Simulation summary

With DFT (PBE), we obtain for a sheet of Mo2SSe3 (+0.75% biaxial strain in its plane) (remark: doubtful) an electron affinity (EA) of 4.3 eV.

With DFT (PBE), we obtain for MgSnSTe (P4/mmm) (at 1.5 GPa) an a-axis length of 4.099 angstrom, a lattice constant c of 6.036 angstrom, a calculated density of 4.955 g/cm3 and an average nearest-neighbour interatomic distance of 2.899 angstrom.

With SevenNet-l3i5 (machine-learned potential), we obtain for AuInTe$_{2}$ (R$\bar{3}$m, rhombohedral) a formation enthalpy of -0.2 eV/atom.

Calculations on In3NPAs (P3m1) with revTPSS (remark: doubtful: it includes the strain energy of another functional's geometry) yield a formation enthalpy of 0.1 eV/atom.

Calculations on BaFe$_{2}$P$_{2}$ (I4/mmm, tetragonal) with PET-OMat-S (machine-learned potential) yield a V/N of 18 A^3/atom. In experiments on BaFe2P2 (I4/mmm), the volume is 18.35 Å³/atom (diffraction).

With r2SCAN meta-GGA, we obtain for NbPCl (P-6m2) (at 1.5 GPa) a mean density of states in a window of roughly ±0.4 eV centred on E$_{F}$ of 0.589 states/eV per atom.

With DFT (PBEsol), we obtain for ordered AlW$_{0.5}$Mo$_{0.5}$ (C2/m, monoclinic) (+1% biaxial strain parallel to (001)) a mean density of states in a window of roughly ±0.2 eV centred on E$_{F}$ of 0.512 states/eV per atom, an average v$_{F}$ of 6.321 10⁵ m/s, a strain-induced change in total energy of 3.506 meV atom⁻¹ and a half-trace of the in-plane stress tensor (compression negative) of 3.732 GPa.

Calculations on CoMn$_{2}$NiP$_{2}$ (Pmn2$_{1}$, orthorhombic) (+1.5% biaxial strain parallel to (001)) with DFT (PBEsol) yield a mean density of states in a window of roughly ±0.4 eV centred on E$_{F}$ of 0.589 states/eV per atom, a spin polarization around the Fermi energy of -46.03 %, a largest local magnetic moment (spin contribution) of 2.432 μ_B, a strain-induced change in total energy of 4.931 meV atom⁻¹ and a half-trace of the in-plane stress tensor (compression negative) of 5.257 GPa.

Calculations on AlAuCl$_{4}$ (C2/m, monoclinic) (P = 1 GPa) with HSE06@PBE yield a calculated band gap E$_{g}$ of 2.7 eV.

Calculations on an ultrathin sheet of lead(II) oxide (uniaxial ε = +2% along the shortest lattice translation) with DFT (PBEsol) yield a VBM depth below vacuum of 4.9 eV.

Calculations on CoNi$_{2}$RuSi$_{8}$ (Cmmm, orthorhombic) with GFN1-xTB (tight binding) yield a V/N of 15 A^3/atom.

With WC, we obtain for L12 Fe3Ga (Pm-3m) (-2.4% uniaxial strain along [001]) a lowest zone-center optical phonon frequency (negative if imaginary) of 189.8 cm^-1.